{"formula": "InCu3O2", "sg": "R-3m", "case": "at 5 GPa", "xc": "r²SCAN", "cell volume per atom [Å3/atom]": 14.6}
{"formula": "Au3Zn", "sg": "P63/mmc", "xc": "HSE06", "cell volume per atom [Å3/atom]": 16.8, "experimental value": "Au3Zn (Cmce): volume 16.26 Å³/atom (diffraction)"}
{"formula": "ZnBaO2", "sg": "Cmcm, No. 63", "xc": "r2SCAN+D3(BJ)-ATM", "cell volume per atom [Å3/atom]": 15.4, "experimental value": "ZnBaO2 (P3121): volume 16.84 Å³/atom (diffraction)"}
{"formula": "ferroelectric LiTaO3", "sg": "R3c", "xc": "r²SCAN", "cell volume per atom [Å3/atom]": 10.5, "experimental value": "volume 10.57 Å³/atom (293 K, diffraction)"}
{"formula": "alpha-PbO", "sg": "P4/nmm, No. 129", "xc": "LDA", "cell volume per atom [Å3/atom]": 19.0, "experimental value": "volume 19.88 Å³/atom (300 K, diffraction)"}
{"formula": "In3MgBa2", "sg": "Cm, No. 8", "case": "ε_biax = +1.5% in the (001) plane", "xc": "SevenNet-l3i5 (machine-learned potential)", "cell volume per atom [Å3/atom]": 34.1}
{"formula": "ScYO4", "sg": "Cm, No. 8", "case": "under 3 GPa", "xc": "vdW-DF-C09", "cell volume per atom [Å3/atom]": 11.4}
{"formula": "BeHg3SeTe3", "sg": "Pmm2, No. 25", "xc": "r²SCAN", "cell volume per atom [Å3/atom]": 30.4}
{"formula": "Ir2Cu2Rh", "sg": "C2/m", "xc": "HSE06", "cell volume per atom [Å3/atom]": 13.3}
{"formula": "GaRh2B2", "sg": "I4/mmm, No. 139", "xc": "LDA", "cell volume per atom [Å3/atom]": 10.7}
{"formula": "Al2SrTe4", "sg": "P4/nbm, No. 125", "xc": "MACE-MPA-0+D3(BJ) (machine-learned potential)", "cell volume per atom [Å3/atom]": 32.2}
{"formula": "Sn2Hg3Se4Te", "sg": "R3m, No. 160", "xc": "PET-OMAD-S (machine-learned potential)", "cell volume per atom [Å3/atom]": 24.9}
{"formula": "SrO2", "sg": "Cmcm, No. 63", "case": "-3% strain applied along the [100] axis", "xc": "r²SCAN", "cell volume per atom [Å3/atom]": 17.2, "experimental value": "unstrained SrO2 (I4/mmm): volume 13.76 Å³/atom (diffraction)"}
{"formula": "MgLiBN2", "sg": "I-4m2, No. 119", "xc": "SevenNet-0 (machine-learned potential)", "cell volume per atom [Å3/atom]": 12.9}
{"formula": "Sc3Pt2", "sg": "P-3m1", "xc": "mBEEF", "cell volume per atom [Å3/atom]": 20.3}
{"formula": "SnSi2C3", "sg": "Imm2, No. 44", "xc": "PET-OMAD-S (machine-learned potential)", "cell volume per atom [Å3/atom]": 12.0}
{"formula": "PdSi2", "sg": "I4/mcm, No. 140", "xc": "PBEsol", "cell volume per atom [Å3/atom]": 14.7}
{"formula": "In2Cd3O6", "sg": "R3m, No. 160", "xc": "PBEsol", "cell volume per atom [Å3/atom]": 14.9}
{"formula": "InHfTaC", "sg": "P-3m1, No. 164", "xc": "PBEsol", "cell volume per atom [Å3/atom]": 16.2}
{"formula": "NbTa2AsN2", "sg": "Amm2, No. 38", "xc": "HSE12s", "cell volume per atom [Å3/atom]": 12.7}
{"formula": "AlZn2SrSi", "sg": "C2, No. 5", "xc": "HSE06", "cell volume per atom [Å3/atom]": 19.9}
{"formula": "In2Se2BrI", "sg": "Cm, No. 8", "xc": "rVV10", "remark": "doubtful: it relaxed to a cell whose proportions differ from the given one's by over 8%", "cell volume per atom [Å3/atom]": 33.4}
{"formula": "AsOF", "sg": "Pna2_1, No. 33", "xc": "rVV10", "remark": "doubtful: it relaxed to a cell whose proportions differ from the given one's by over 8%", "cell volume per atom [Å3/atom]": 16.5}
{"formula": "InZrSc2", "sg": "Pmm2, No. 25", "xc": "r2SCAN+SOC", "cell volume per atom [Å3/atom]": 23.1}